First-principles data

r²SCAN+U predicts that CaCu3Ni4O12 in Im-3 has a volume of 9.2 Å³ per atom.

r²SCAN+rVV10 gives Tl3Ca2USe6 in C2/m a volume of 28.9 Å³ per atom.

DFT-r2SCAN predicts that TiTa3Fe8 in R3m has a volume of 13.3 Å³ per atom.

r²SCAN+rVV10 predicts that K3CeY2S6 in C2/m has a volume of 26.3 Å³ per atom.

DFT-r2SCAN gives La3Pt2Al4 in C2/m a volume of 23.7 Å³ per atom.

r²SCAN+rVV10 gives C10H16O in P21 a volume of 7.7 Å³ per atom.

DFT-r2SCAN predicts that NaLiGe4O9 in Pca21 has a volume of 11.6 Å³ per atom. When it is measured, the volume is 11.57 Å³/atom (diffraction).

r²SCAN+rVV10 predicts that Rb3Tl2Br9 in P-3m1 has a volume of 34.0 Å³ per atom.

DFT-r2SCAN gives Sr2Rh2O7 in Fd-3m a volume of 12.9 Å³ per atom.

DFT-r2SCAN gives HfNbRu2 in Fm-3m a volume of 16.3 Å³ per atom.

DFT-r2SCAN gives HfPd4Au5 in P-1 a volume of 16.6 Å³ per atom.

r²SCAN+rVV10 predicts that Fr2AmBr4 in I4/mmm has a volume of 44.5 Å³ per atom.

DFT-r2SCAN gives Mg8In2Ga in Immm a volume of 22.1 Å³ per atom.

DFT-r2SCAN predicts that Ti2Fe3Zn in P63/mmc has a volume of 13.4 Å³ per atom.

DFT-r2SCAN predicts that SrMgAgAu in R3m has a volume of 25.4 Å³ per atom.

DFT-r2SCAN gives Ba2Pt6GaAs in R-3m a volume of 21.9 Å³ per atom.